First-principles data

intermetallic V5Rh6Ni (Immm, orthorhombic), [100] axis strained uniaxially by -3% by DFT-r2SCAN → V/N 13.1 Å3/atom
LaMnGe (lanthanum manganese germanide) (P4/nmm, tetragonal), [001] axis strained uniaxially by +1% by DFT (LDA) → DOS within ~0.2 eV of EF 1.059 states/eV per atom, spin polarization around the Fermi energy -55.42 %, maximum spin magnetic moment on a single atom 1.570 μ_B, magnetocrystalline anisotropy energy (positive for an easy axis) 0.212 meV/atom, magnetocrystalline anisotropy constant K (K > 0 for an easy axis) 1.718 MJ/m³, orbital magnetic moment of the most magnetic element 0.021 μ_B [lab value: unstrained LaMnGe (P4/nmm): ordered moment = 3.58 μB (for Mn, 2 K, neutron powder diffraction)]
Ba4SSe3 (Cmmm) by DFT (LDA) → calculated energy gap 1.69 eV
C8H6O4 (P-1, triclinic), at p = 4 GPa by HSE06+D3(BJ) → V/N 8.0 Å3/atom [lab value: C8H6O4 (P-1) at ambient pressure: volume = 9.85 Å³/atom (298 K, diffraction)]
YZrNO2 (I212121), at 12 GPa by SevenNet-0 (machine-learned potential) → V/N 12.8 Å3/atom
BaO (barium oxide) (P63mc, hexagonal) by DFT (LDA) (remark: doubtful: the cell is unstable against strain in DFT) → c11 80.10 GPa, c12 94.04 GPa, c13 25.37 GPa, c33 81.48 GPa, c44 19.21 GPa
Zr2BP (Cmcm) by DFT-r2SCAN → DOS within ~0.2 eV of EF 0.337 states/eV per atom, VRH shear modulus G 67.06 GPa, Young's modulus E in the Hill approximation 170.7 GPa, Poisson's ratio (Hill) 0.273, polycrystalline longitudinal elastic wave velocity vl 6.169 km/s, isotropic aggregate VS 3.449 km/s
AsSc4Se3 (Cmmm, orthorhombic), [010] axis strained uniaxially by +1.5% by DFT-r2SCAN → V/N 20.8 Å3/atom
inverse Heusler CoFe2Si (F-43m, cubic) by optB88-vdW → DOS within ~0.2 eV of EF 0.392 states/eV per atom, ⟨vF⟩ 4.229 10⁵ m/s, spin polarization around the Fermi energy 51.16 %, maximum spin magnetic moment on a single atom 2.634 μ_B
Cu2YMnSe4 (copper yttrium manganese selenide) (I-42m, tetragonal) by DFT-PBEsol → E_f -0.59 eV per atom
Nb4W2Si3Ge (Cm) by HISS → DOS within ~0.4 eV of EF 0.423 states/eV per atom
C10H14O4Pt (P-1, triclinic), at p = 4 GPa by rev-vdW-DF2 → CBM effective mass 2.08 m_0